Computed values

r²SCAN run on WCo in R-3m, (11-20) slab, 4.0 Å film finished: electronic DOS in a window of about ±0.2 eV centered on the Fermi energy = 0.947 states/eV per atom, spin polarization P close to the Fermi level = -23.34 %, maximum local spin moment = 1.776 μB
r²SCAN run on Ni2AgAl3 in P3m1, (11-20) surface, 5.6 Å film (remark: doubtful) finished: electronic DOS in a window of about ±0.2 eV centered on the Fermi energy = 0.675 states/eV per atom
r2SCAN+SOC run on YZr4Ru5 in P4/mmm, (110) slab, 4.6 Å film finished: electronic DOS in a window of about ±0.2 eV centered on the Fermi energy = 0.767 states/eV per atom
PBEsol+SOC run on CeAl in Cmcm finished: electronic DOS in a window of about ±0.2 eV centered on the Fermi energy = 2.781 states/eV per atom, maximum local spin moment = 0.420 μB, maximum absolute site-resolved orbital moment m_orb = 0.176 μB [measured: ordered moment 1.72 μB (polycrystal, for Ce, neutron scattering)]